- Sn3As2Se6 [P-3], (0001) surface, ending in half a plane of Sn over As: r²SCAN+rVV10 surface relaxation Δz of the outer Sn atoms (relative to the slab center, outward positive) -0.20 Å
- Zn₂VO₉P₂ [I4cm]: r²SCAN+U volume per atom 12.9 Å³ per atom; vs lab value: volume 12.85 Å³/atom (293 K, diffraction)